We ran HSE06 on Mg2(BO3)F (#62) and found that its computed lowest direct bandgap is 6.57 eV.
We ran HSEsol on Sr2ZnP2 (#36) (non-spin-polarized) and found that its computed lowest direct bandgap is 1.55 eV and its calculated density is 4.09 g/cc.
We ran HSE06 on Mg2HgF6 (#162) and found that its computed lowest direct bandgap is 5.80 eV and its computed electronic band gap Eg with SOC included is 4.93 eV.
We ran HSE06 on Si2ON2 (Cmc21) and found that its computed lowest direct bandgap is 6.60 eV.
We ran HSE06 on LiTa3O8 (C2/c) and found that its computed lowest direct bandgap is 5.08 eV.
When zinc-blende BePo (#216) is calculated with HSE06, the computed lowest direct bandgap is 2.50 eV and the computed electronic band gap Eg with SOC included is 1.38 eV.
When ordered Sn0.5Ge0.25Si0.25 (#122) is calculated with r2SCAN+rVV10, the computed lowest direct bandgap is 0.39 eV.
We ran HSE06 on Al2VO5 (#63) and found that its computed lowest direct bandgap is 2.27 eV, its calculated density is 3.85 g/cc and its E_compound − E_competing phases is 27 meV per atom.
When RhBO3 (#167) is calculated with HSE06, the computed lowest direct bandgap is 3.23 eV and the computed electronic band gap Eg with SOC included is 3.13 eV.
We ran HSE06 on BaW2TeO9 (#4) and found that its computed lowest direct bandgap is 4.77 eV and its computed electronic band gap Eg with SOC included is 4.55 eV.
When Sb2Se2S (#166) is calculated with HSE06, the computed lowest direct bandgap is 0.36 eV and the computed electronic band gap Eg with SOC included is 0.24 eV. In the lab, Sb2Se2S (alloy, Pnma) shows a band gap of 1.25 eV (nanostructure, optical absorption).
We ran HSE06 on CuAu-ordered Ga0.5Al0.5As (#115) and found that its computed lowest direct bandgap is 1.88 eV, its computed electronic band gap Eg with SOC included is 1.71 eV, its calculated density is 4.46 g/cc and its E_compound − E_competing phases is 4 meV per atom.
When orthorhombic perovskite CdHfO3 is calculated with HSE06, the computed lowest direct bandgap is 4.06 eV and the computed electronic band gap Eg with SOC included is 4.04 eV.
When CaMo2O4 (I-4m2) is calculated with r2SCANh, the computed lowest direct bandgap is 2.04 eV, the computed electronic band gap Eg with SOC included is 1.93 eV, the calculated density is 5.89 g/cc and the E_compound − E_competing phases is 129 meV per atom.
We ran HSE06 on FeTeSe (#198) and found that its computed lowest direct bandgap is 1.37 eV.
We ran r2SCAN on BaAg2SnS4 (#23) and found that its computed lowest direct bandgap is 1.31 eV.
When MgNb2O6 (#14) is calculated with HSE06, the computed lowest direct bandgap is 4.21 eV. Experimentally, MgNb2O6 (Pbcn) has an optical gap of 4.2 eV (single crystal, 15 K, optical absorption edge).
When Ba3Mg8Sb(PO4)8 (#2) is calculated with r2SCAN0, the computed lowest direct bandgap is 4.90 eV, the calculated density is 3.37 g/cc and the E_compound − E_competing phases is 45 meV per atom.
We ran HSE06+D3 on Na2ZrCl6 (#148) and found that its computed lowest direct bandgap is 4.95 eV, its computed electronic band gap Eg with SOC included is 4.89 eV, its calculated density is 2.60 g/cc and its E_compound − E_competing phases is -19 meV per atom. In the lab, Na2ZrCl6 (P-3m1) shows a density of 2.43 g/cm³ (298 K).
We ran HSE06 on layered Li2MnO3 (C2/m) and found that its computed lowest direct bandgap is 4.19 eV. In the lab, Li2MnO3 (C2/m) shows a band gap of 2.17 eV (powder, diffuse reflectance).
When MgZn2As2 (#164) is calculated with HSE06, the computed lowest direct bandgap is 1.62 eV.
When dolomite (CaMg(CO3)2) is calculated with HSE06, the computed lowest direct bandgap is 7.68 eV.
We ran HSE06 on Ca3Al2TiSi3O13F2 (#2) and found that its computed lowest direct bandgap is 4.91 eV.
We ran HSE06 on ordered Mg0.5Zn0.5Se (#160) and found that its computed lowest direct bandgap is 2.68 eV, its calculated density is 4.15 g/cc and its E_compound − E_competing phases is 18 meV per atom.